First-principles data

[HSE06] tetragonal MoCr7 (I4/mmm), +2% biaxial strain parallel to (001): volume = 12.1 Å³/atom
[r²SCAN+SOC] BaCd2Pb3S6 (C2/m): calculated smallest direct gap = 1.240 eV
[SCAN0] zinc-blende boron monophosphide (F-43m), uniaxial strain ε = -0.8% along [001]: calculated smallest direct gap = 5.191 eV, energy relative to the unstrained cell = 0.856 meV/atom, uniaxial stress, positive in tension = -2.887 GPa; vs lab value: BP (F-43m): smallest direct gap = 4.25 eV (film, photo- and electroreflectance)
[PBEsol] KBaP (F-43m) (remark: without LO-TO splitting): highest zone-center phonon frequency = 178 cm-1
[r2SCAN] orthorhombic barium diazide (BaN6) (Fddd): volume = 17.2 Å³/atom
[r2SCAN] sinoite (disilicon dinitride oxide), -3% biaxial strain parallel to (010): volume = 11.3 Å³/atom; vs lab value: unstrained Si2N2O (Cmc21): volume = 11.82 Å³/atom (diffraction)
[TM] tetragonal ZnPt5P (P4/mmm): volume = 14.8 Å³/atom
[HSE06] orthorhombic K2AuBr2Cl2 (Cmmm), -1.5% biaxial strain parallel to (001), zero out-of-plane strain: density of states within about 0.2 eV of the Fermi level = 0.399 states/eV per atom, energy relative to the unstrained cell = 1.375 meV/atom, mean in-plane stress, positive in tension = -0.528 GPa
[BEEF-vdW] hexagonal ZrTa2AlC2 (P6_3/mmc): density of states within about 0.4 eV of the Fermi level = 0.286 states/eV per atom
[mBEEF] Ti4PtPd (P4/mmm): formation energy = -0.66 eV/atom
[r²SCAN+D3(BJ)] tetragonal MgHg4Se4Te (I-4m2): volume = 29.5 Å³/atom
[SevenNet-l3i5 (machine-learned potential)] tetragonal Au2SnCuIn2 (P-4m2): volume = 23.1 Å³/atom
[r2SCAN] VIrCo (P63/mmc), -1.5% biaxial strain in the (0001) plane: lattice constant a = 3.978 Å, lattice constant c = 5.269 Å, density = 13.89 g/cm³, mean distance to the nearest neighbour = 2.409 Å, shortest distance from V to its first shell of neighbours = 2.297 Å, longest distance from V to its first shell of neighbours = 2.648 Å
[r2SCAN] tetragonal Al4P3As (P-4m2), +2% biaxial strain parallel to (001): strain normal to the (001) plane = -1.989 %
[r2SCAN] β-MoNi4: lattice constant a = 5.671 Å, lattice constant c = 3.521 Å, density = 9.699 g/cm³, mean distance to the nearest neighbour = 2.507 Å; vs lab value: a = 5.724, c = 3.564 Å (tetragonal, X-ray diffraction)
[LDA] YSc2In3Se6 (C2/m) (remark: doubtful: it includes the strain energy of another functional's geometry): formation energy = -1.20 eV/atom
[rVV10] tetragonal Rb2Cd2H4ClF (I4/mmm): density of states within about 0.2 eV of the Fermi level = 0.071 states/eV per atom, shear modulus (Hill average) = 19.20 GPa, Young's modulus (Hill average) = 49.36 GPa, elastic constant C11 = 100.6 GPa, elastic constant C12 = 11.74 GPa, elastic constant C13 = 16.66 GPa
[PBEsol] orthorhombic RuPtO4 (Cmmm): density of states within about 0.2 eV of the Fermi level = 0.631 states/eV per atom
[HSE06] tetragonal Cd4SnSe5 (I4/mmm), +2% uniaxial deformation along [110], cell otherwise fixed: density of states within about 0.2 eV of the Fermi level = 0.095 states/eV per atom, energy relative to the unstrained cell = 3.143 meV/atom, uniaxial stress, positive in tension = 2.058 GPa
[MACE-MPA-0 (machine-learned potential)] Cu3Ti-type Cu3Sn, [010]–[100] shear strain: +4.5%: lowest optical phonon at the zone centre (negative if imaginary) = 81.03 cm⁻¹
[PET-OMAD-S (machine-learned potential)] hexagonal AlB2N3 (P6_3mc), P = 12 GPa: mean lattice thermal conductivity at 300 K = 136.1 W/(m K), lattice thermal conductivity across the c axis at 300 K = 162.2 W/(m K), lattice thermal conductivity along the c axis at 300 K = 84.02 W/(m K), mean lattice thermal conductivity at 300 K with a single isotope of each element = 146.2 W/(m K)
[PBEsol] trigonal MgScPt2Ga2 (P-3m1) (remark: without LO-TO splitting): highest zone-center phonon frequency = 314 cm-1
[HSE06] tetragonal MgCo3Al2 (P4/mmm) (remark: doubtful: it includes the strain energy of another functional's geometry): formation energy = -0.19 eV/atom
[r2SCAN] orthorhombic Cd2PtAg (Pmmm): transverse speed of sound in a polycrystal = 1.594 km/s, elastic Debye temperature = 205.0 K
[PBEsol] tetragonal BSi2Sb (I-42d): lowest optical phonon at the zone centre (negative if imaginary) = 104.3 cm⁻¹
[B3LYP] orthorhombic Y3NbO7 (Cmcm): volume = 13.4 Å³/atom
[r2SCAN] tetragonal TlInTeS4 (I-4): formation energy = -0.32 eV/atom
[r2SCAN] orthorhombic CaLaNiCu (Amm2), uniaxial strain ε = -1.5% along [001]: lowest optical phonon at the zone centre (negative if imaginary) = 79.27 cm⁻¹
[SevenNet-0 (machine-learned potential)] tetragonal NiAuSn (I4/mmm), uniaxial strain ε = -0.75% along [100] (remark: without LO-TO splitting): highest zone-center phonon frequency = 181 cm-1
[BEEF-vdW] trigonal Zr2Mo (P-3m1): volume = 20.1 Å³/atom
[PBEsol] hexagonal SrRu3Ga2 (P6/mmm): density = 8.475 g/cm³, mean distance to the nearest neighbour = 2.658 Å, lattice constant a = 5.450 Å, lattice constant c = 4.039 Å, mean distance from the Ru site to its 8 nearest neighbours = 2.643 Å
[r2SCAN] orthorhombic RuWN (Imma): volume = 11.7 Å³/atom